crystal & symmetry & case & method & remark & magnetic moment [μB per atom] & lab value \\
\hline
Ru-Co compound RuCo5 & #65 & - & r2SCAN+rVV10 & - & 1.81 & - \\
iron palladium nickel boride FePdNi2B2 & #42 & - & GGA-PBEsol & not the ground state & 0.32 & - \\
Cr-Fe-Co-Pb compound CrFeCoPb & #216 & - & PBEsol+SOC & - & 0.77 & - \\
cesium potassium molybdenum fluoride Cs2KMoF6 & #225 & - & revTPSS & - & 0.30 & - \\
MnGa4 & Im-3m & at 2 GPa & LDA+SOC & - & 0.00 & - \\
D019 Fe3Sn & - & (0001) plane strained biaxially by +2.4% & DFT-LDA & - & 1.54 & unstrained Fe3Sn (P63/mmc): saturation moment per atom = 1.7 μB (single crystal, 2 K, SQUID magnetometry) \\
Mn-In-Ga compound Mn2InGa & #123 & - & WC & - & 1.24 & - \\
NbV3Pd8 & C2/m & on the lattice of Ta3NbPd8 & LDA (VWN) & - & 0.00 & - \\
HfV2N & P4/nmm & on the lattice of HfTa2N & GGA-PBEsol & - & 0.12 & - \\
MnPd2In & Fm-3m & -1.5% biaxial strain in the (001) plane & WC & - & 1.05 & - \\
strontium ruthenium nickel oxide SrRuNiO6 & #149 & - & PBEsol+SOC & - & 0.21 & - \\
lanthanum cobalt silicide LaCoSi2 & #63 & - & MS1 & - & 0.13 & - \\